Simulation summary

[DFT (r2SCAN)] VMo3N4 [P-3m1, #164]: lattice constant a = 2.835 Å, c-axis lattice parameter = 11.15 Å
[DFT-PBEsol] Fe3Co2Ni(100) [Cmmm, #65], 3.8 Å film: electron work function = 4.9 eV
[DFT-PBE] KO4I [I41/a], neutral K vacancy, 24-atom cell, from the pure elements: formation energy = 6.1 eV
[DFT-PBEsol] tetragonal rutile SnO2(001), 6.4 Å film: conduction band minimum below the vacuum level = 6.1 eV [expt.: SnO2 (P42/mnm): electron affinity 4.8 eV]
[DFT-PBEsol] ordered In0.25Ga0.75As0.5Sb0.5(11-20) [P3m1, #156], 4.3 Å film: ionisation energy = 5.2 eV
[SevenNet-0+D3(BJ) (machine-learned potential)] ordered Na0.25Li0.75Ta0.5Nb0.5O3 [Cm, #8]: formation energy per atom = -2.5 eV per atom
[r2SCAN+D4] TeO2(101) [P4_32_12, #96], 8.1 Å film: theoretical Eg = 2.7 eV [expt.: bulk TeO2 (α, P41212): optical gap 3.75 eV]
[DFT (LDA)] Cd4ZnHgTe6 [Pm, #6] (remark: doubtful: it includes the strain energy of another functional's geometry): formation energy per atom = -0.3 eV per atom
[HSE06@PBE] beta-GaSe, free-standing 2D crystal, 1 layer: theoretical Eg = 2.9 eV [expt.: GaSe (P63/mmc): optical gap 3.3 eV (nanostructure, 1 layer, cathodoluminescence)]
[hybrid DFT (HSE06)] BiInBr6, neutral Bi vacancy defect in a sheet, under +2.4% of biaxial strain in its plane, 32-atom cell (remark: doubtful): theoretical largest Eg near the Fermi energy = 2.176 eV
[PBE0@PBE] GaP, (10-10) film, about 10 Å thick, with As for the outermost P: theoretical Eg^dir = 2.556 eV
[DFT-PBE] PtPd, thin (101)-oriented layer, about 14 Å thick ({111} on the underlying cubic axes): density of states within about 0.2 eV of the Fermi energy = 1.881 states/eV per atom